Simulation summary

According to PBE0@PBE, a sheet of r-BN [R3m] (3 layers) has a theoretical lowest direct band-gap energy E_dir of 6.538 eV. When BN (hexagonal (layered), P63/mmc) is measured, the smallest direct gap is 6.42 eV (film, 300 K, photocurrent excitation spectroscopy).

At the PET-OMat-S (machine-learned potential) level, the (001) facet of η-AuSn₄ [No. 68] (13.0 Å slab) shows an E_surf of 0.42 J/m2.

At the PET-MAD-S 1.6 (machine-learned potential) level, SrSi₆ [No. 63] shows a formation enthalpy of -0.07 eV/atom.

At the PBE level, Ir_Rh in Li₂RhGa [No. 216] (1 of 8 replaced) (remark: doubtful: it includes the strain energy of another functional's geometry) shows a ΔE_sub of 0.18 eV.

According to r2SCAN, B2 CoGa [Pm-3m] has an average volume per atom of 11.5 Å³ per atom. Experimentally, it has a volume of 11.92 Å³/atom (diffraction).

According to r2SCAN, the (100) facet of LaRu₂Si₂ [No. 139] (4.2 Å slab) (remark: doubtful: it includes the strain energy of another functional's geometry) has an E_surf of 2.11 J/m2.

At the PBEsol level, Pd_Cu in Cu₂FeSnS₄ [No. 42] (1 of 8 replaced) (remark: doubtful) shows a cell spin magnetic moment of 0.007 μ_B and a maximum local spin moment of 2.735 μ_B.

At the PET-OMat-S (machine-learned potential) level, the (001) facet of rock salt LiBr [No. 225] (13.8 Å slab) shows an E_surf of 0.09 J/m2.

At the PBEsol level, SnAl₂GeO₆ [No. 146] shows a formation enthalpy of -2.16 eV/atom.

At the PBE level, Mg₃Zn₅Se₆Te₂ [No. 1] shows a theoretical band-gap energy of 1.39 eV.

At the PBEsol level, In_Ge (site 3 of 3) in Sn₂Ge₃Si₃ [No. 156] (1 of 12 replaced) shows a ΔE_sub of 0.64 eV.

At the r2SCAN level, the (0001) facet of HfC [No. 194] (7.0 Å slab) shows an electron affinity (EA) of 3.14 eV.

According to PBEsol, the (112̄0) facet of InGaAsSb [No. 160] (6.5 Å slab) has an ionisation energy of 4.80 eV.

At the LDA level, a sheet of Sn2BiNbO6 [R3] (2 layers) shows a theoretical band-gap energy of 1.83 eV.

At the PW91 level, the (101̄0) facet of L11 NiCu [No. 166] (5.7 Å slab) (remark: doubtful: it includes the strain energy of another functional's geometry) shows an E_surf of 2.24 J/m2.

At the PBEsol level, the (100) surface of tetragonal BaNi2As2 [I4/mmm] (6.2 Å film) shows a vacuum work function of 3.11 eV.

According to PET-OMAD-S (machine-learned potential), CdAlGaTe4 [I-4] has a bulk elastic modulus of 29 GPa.

According to SevenNet-0 (machine-learned potential), Ag [I4/mmm] has an average volume per atom of 18.1 Å³ per atom. When Ag (Fm-3m) is measured, the volume is 16.87 Å³/atom (diffraction).

At the PBE level, Pb_Ga (site 1 of 2) in Ga₂AlN₃ [No. 186] (1 of 12 replaced) shows a unit-cell parameter a of 3.219 angstrom, a unit-cell parameter c of 15.73 angstrom, a ⟨dNN⟩ (dopant site, 4-fold coordination) of 2.280 angstrom and a per-atom volume change ΔV/V0 of 3.300 %.

According to PBE+D3(BJ), neutral v_S (site 4 of 8) in NbWMo₂S₈ [No. 156] (36-atom supercell) has a mean radial displacement of the defect's first coordination shell (positive outward) of 0.055 angstrom and a maximum atomic displacement in the host lattice of 0.059 angstrom.

According to HSE06, the (100) facet of RuAl₂ [No. 139] (6.2 Å slab) has a theoretical band-gap energy of 0.00 eV. In the lab, bulk RuAl2 (Fddd) shows a band gap of 0.3 eV (polycrystal, 95% dense, Arrhenius fit of resistivity above 500 K).

At the LDA level, the (101) facet of Ni₂TlS₂ [No. 139] (3.6 Å slab) shows an E_surf of 0.64 J/m2.

According to PBEsol0, the (010) facet of PbSn₃O₈ [No. 65] (10.4 Å slab) has an ionisation energy of 8.68 eV.

At the HSE06@PBE level, the (112̄0) facet of Cs₂PdC₂ [No. 164] (5.7 Å slab) shows a theoretical band-gap energy of 1.74 eV.